First-principles data

compound	symmetry	case	method	remark	result	expt.
IrO2	P42/mnm	at 8 GPa	PBEsol	-	change in cell volume -2.542 %	-
HgZn3S4	P3m1	-0.75% biaxial strain in the (0001) plane	r2SCAN	-	electron effective mass m* 0.15 m_0	-
Tl₂CuVO₄	P2₁, monoclinic	-	PBE+U	-	V/N 20 Å³ per atom	-
tungsten monocarbide	F4̄3m, cubic	-	PET-OMAD-S (machine-learned potential)	-	relative energy E_rel vs. the WC-type polymorph 776.8 meV per atom	-
Er₂CoSi₂	C2/m, monoclinic	-	PBE	-	V/N 18 Å³ per atom	volume 18.35 Å³/atom (diffraction)
nickel monosilicide	P6₃/mmc, hexagonal	wurtzite-type initial configuration	MACE-MPA-0 (machine-learned potential)	-	V/N 15 Å³ per atom	NiSi (Pnma): volume 12.15 Å³/atom (diffraction)
Zr2Ni2In	P4/mbm	-	PBE	-	V/N 17 Å³ per atom	-
L12 MnZn₃	-	-	PBEsol	not the ground state	V/N 13 Å³ per atom	volume 14.38 Å³/atom (diffraction)
ordered W₀.₅Mo₀.₅SeTe	Imm2, orthorhombic	uniaxial [001] strain of +2%	PBE+D3(BJ)	-	length of lattice vector a 3.379 Å; unit-cell edge length b 26.65 Å; unit-cell edge length c 5.960 Å; mass per unit volume 8.578 g/cm³; mean nearest-neighbor separation 2.599 Å; shortest W nearest-neighbour distance 2.544 Å	-
TiGe	F4̄3m, cubic	-	RPBE	doubtful: the cell is unstable against strain in DFT	elastic modulus C11 49.24 GPa; elastic modulus C12 60.03 GPa; elastic modulus C44 -9.12 GPa	-
TiReSe4	P-6m2	-	PBE+D3(BJ)	-	length of lattice vector a 3.395 Å; unit-cell edge length c 12.17 Å; mass per unit volume 7.517 g/cm³; mean nearest-neighbor separation 2.535 Å	-
SnGeSeTe	Pm	-	LDA	-	calculated Eg^dir 0.528 eV	-